In the lab, TiN (Fm-3m) at ambient pressure shows a shear modulus of 176.2 GPa and a Young's modulus of 440 GPa. In the lab, TiN (cubic, Fm-3m) at ambient pressure shows a C11 of 625 GPa and a C12 of 171 GPa. rock-salt TiN [#225] (P = 10 GPa) was studied in GGA-PBEsol, where its density of states within about 0.2 eV of the Fermi level equals 0.386 states/eV per atom, its mean Fermi velocity equals 7.563 10⁵ m/s, its shear modulus (Hill average) equals 222.1 GPa, its Young's modulus (Hill average) equals 548.2 GPa, its elastic constant C11 equals 748.5 GPa and its elastic constant C12 equals 141.6 GPa.
Experiment gives TaNi2Ga (Fm-3m) a volume of 13.05 Å³/atom (diffraction). L21 TaNi2Ga was studied in GGA-PBEsol, where its volume equals 13 Å³ per atom.